When hexagonal Pd$_{2}$InTe (P$\bar{6}$m2, No. 187) is calculated with DFT (PBEsol), the volume is 20.1 Å³/atom.

We ran MS2 on monoclinic Li$_{2}$Ge$_{2}$Se$_{3}$ (C2/m, No. 12) and found that its volume is 23.1 Å³/atom.

When HgSe (P3221) (+0.8% uniaxial strain along [1-100]) is calculated with hybrid DFT (HSE06), the volume is 29.5 Å³/atom. When unstrained HgSe (F-43m) is measured, the volume is 28.15 Å³/atom (diffraction).

We ran DFT (PBEsol) on orthorhombic Mn$_{3}$B$_{4}$ (Immm, No. 71) (+2% biaxial strain in the (010) plane) and found that its volume is 7.9 Å³/atom. In experiments on unstrained Mn3B4 (Immm), the volume is 8.24 Å³/atom (diffraction).

We ran rev-vdW-DF2 on CuS2TaO7 (Cmcm) and found that its volume is 13.1 Å³/atom.

We ran r2SCAN50 on PbHfS3 (Pm-3m) and found that its volume is 23.5 Å³/atom. Experimentally, PbHfS3 (Pnma) has a volume of 23.40 Å³/atom (diffraction).

When Cd3Sn3S4Se2 (C2/m) is calculated with DFT (PBEsol), the volume is 22.7 Å³/atom.

When tetragonal CI$_{4}$ (I$\bar{4}$2m, No. 121) (-1.6% uniaxial strain along [110]) is calculated with DFT (LDA), the volume is 32.3 Å³/atom.

We ran DFT (PBEsol) on Mg2Y2Pt3 (R-3m) and found that its volume is 20.3 Å³/atom.

We ran rVV10 on orthorhombic HfCl$_{2}$ (Fmm2, No. 42) and found that its volume is 21.5 Å³/atom.

We ran PET-OMAD-S+D3(BJ) (machine-learned potential) on orthorhombic SrHgGeSe$_{4}$ (Ama2, No. 40) (at 3 GPa) and found that its volume is 24.0 Å³/atom. As measured, SrHgGeSe4 (Ama2) at ambient pressure has a volume of 27.61 Å³/atom (293 K, diffraction).

When orthorhombic NiCo$_{3}$Si$_{8}$ (Cmmm, No. 65) (-1.6% biaxial strain in the (001) plane) is calculated with DFT (r2SCAN), the volume is 12.3 Å³/atom.

When Sn4SSe2Te (P4/mmm) is calculated with DFT (PBEsol), the volume is 27.0 Å³/atom.

When cubic LiMgPtPb (F$\bar{4}$3m, No. 216) is calculated with LAK, the volume is 18.6 Å³/atom.

When L10 CoPt (P4/mmm) (-1.5% biaxial strain in the (001) plane) is calculated with DFT (r2SCAN), the volume is 13.1 Å³/atom. In experiments on unstrained CoPt (P4/mmm), the volume is 13.34 Å³/atom (diffraction).

We ran BEEF-vdW on trigonal W$_{2}$TiMoS$_{8}$ (P3m1, No. 156) and found that its volume is 19.8 Å³/atom.